Computed values

| crystal | symmetry | system | functional | remark | highest optical phonon frequency at Γ [cm-1] | measured |
|---|---|---|---|---|---|---|
| rock-salt ZnO | Fm-3m | - | DFT (PBEsol) | without LO-TO splitting | 236 | ZnO (P63mc): highest zone-centre phonon 551.7 cm⁻¹ (single crystal, 10 K, inelastic neutron scattering) |
| trigonal magnesium antimonide | - | -1.5% uniaxial deformation along [11-20] | DFT (r2SCAN) | without LO-TO splitting | 253 | - |
| layered lithium niobite | - | (0001) biaxial strain, ε = -0.75% | DFT (PBEsol) | without LO-TO splitting | 714 | - |
| ordered Sc0.5In0.5N | P4/mmm | -3% (001) biaxial strain, out-of-plane dimension fixed | DFT (PBEsol) | without LO-TO splitting | 516 | - |
| Sc2InGaN4 | R-3m | - | DFT (PBEsol) | without LO-TO splitting | 628 | - |
| CaMg2Bi2 | P-3m1 | - | DFT (PBEsol) | without LO-TO splitting | 234 | - |
| white tin (tin) | - | (001) biaxial strain, ε = +0.8% | DFT (r2SCAN) | without LO-TO splitting | 122 | unstrained Sn (β-Sn, I41/amd): highest zone-centre phonon 132.5 cm⁻¹ (Γ5 mode, neutron scattering) |
| ordered Hf0.75Zr0.25N | Pm-3m | - | DFT (PBEsol) | without LO-TO splitting | 528 | - |
| hcp hafnium | P6_3/mmc | shear strain of +3% between the [0001] and [11-20] directions | DFT (r2SCAN) | without LO-TO splitting | 99 | - |
| CsCl-type IrAl | - | -1.5% (001) biaxial strain, out-of-plane dimension fixed | DFT (PBEsol) | without LO-TO splitting | 315 | - |
| RuCuAl | I4mm | - | PET-OMat-S (machine-learned potential) | without LO-TO splitting | 295 | - |
| tetragonal PdO | P42/mmc | at 15 GPa | PET-OMAD-S (machine-learned potential) | without LO-TO splitting | 680 | PdO (P42/mmc) at ambient pressure: highest zone-centre phonon 651 cm⁻¹ (single crystal, polarized Raman scattering) |
| InCu2Sb | P-6m2 | - | DFT (PBEsol) | without LO-TO splitting | 235 | - |
| half-Heusler lithium zinc arsenide | - | at 4 GPa | DFT (PBEsol) | without LO-TO splitting | 369 | - |
| MoTaW2 | P4mm | - | SevenNet-0 (machine-learned potential) | without LO-TO splitting | 160 | - |
| 3R-CaGe2 | R-3m | - | PET-OMAD-S (machine-learned potential) | without LO-TO splitting | 224 | - |
| cubic lithium sulphide | - | shear strain of +1.5% between the [110] and [001] directions | revPBE | without LO-TO splitting | 389 | unstrained Li2S (Fm-3m): highest zone-centre phonon 373 cm⁻¹ (powder, Raman spectroscopy) |
| B2 MgAu | - | uniaxial ε_[001] = -2.4%, ε⊥ = 0 | DFT (PBEsol) | without LO-TO splitting | 218 | - |
| stishovite (silicon dioxide) | - | - | DFT (PBEsol) | without LO-TO splitting | 927 | highest zone-centre phonon 966.2 cm⁻¹ (Raman) |
| AlB2-type hafnium diboride | P6/mmm | at 10 GPa | PET-OMAD-S (machine-learned potential) | without LO-TO splitting | 810 | - |
| rock salt lead(II) telluride | - | at 1 GPa | DFT (PBEsol) | without LO-TO splitting | 52 | PbTe (rocksalt, Fm-3m) at ambient pressure: highest zone-centre phonon 25.81 cm⁻¹ (single crystal, 100 K, inelastic neutron scattering) |
| B2 PdCa | - | - | PET-OMAD-S (machine-learned potential) | without LO-TO splitting | 163 | - |
| CdSnS2 | P-6m2 | - | PET-MAD-S 1.6 (machine-learned potential) | without LO-TO splitting | 207 | - |
| IrO2 | P42/mnm | at 6 GPa | PET-OMAD-S (machine-learned potential) | without LO-TO splitting | 808 | IrO2 (rutile, P42/mnm) at ambient pressure: highest zone-centre phonon 752 cm⁻¹ (A1g, highest of Raman-active modes only, Raman scattering) |
| zinc blende ZnSe | - | (001) biaxial strain, ε = +0.8% | DFT (PBE) | without LO-TO splitting | 211 | unstrained ZnSe (zinc blende, F-43m): highest zone-centre phonon 205 cm⁻¹ (powder, 300 K, Raman scattering) |
| rock salt lithium fluoride | - | at 5 GPa | DFT (PBEsol) | without LO-TO splitting | 367 | LiF (Fm-3m) at ambient pressure: highest zone-centre phonon 305.2 cm⁻¹ |
| L12 AuCu3 | Pm-3m | at 8 GPa | PET-OMAD-S (machine-learned potential) | without LO-TO splitting | 246 | - |
| L12 YIn3 | - | - | PET-OMAD-S (machine-learned potential) | without LO-TO splitting | 163 | - |
| LuRu | Pm-3m | - | PET-OMAD-S (machine-learned potential) | without LO-TO splitting | 149 | - |
| ZrTi3N2 | Amm2 | - | DFT (PBEsol) | without LO-TO splitting | 620 | - |
| HfZrCN | P4/mmm | - | DFT (r2SCAN) | without LO-TO splitting | 542 | - |
| wurtzite zinc sulphide | - | -1% uniaxial deformation along [0001] | Stillinger-Weber (force field) | without LO-TO splitting | 475 | unstrained ZnS (F-43m): highest zone-centre phonon 277 cm⁻¹ (Raman scattering at room temperature) |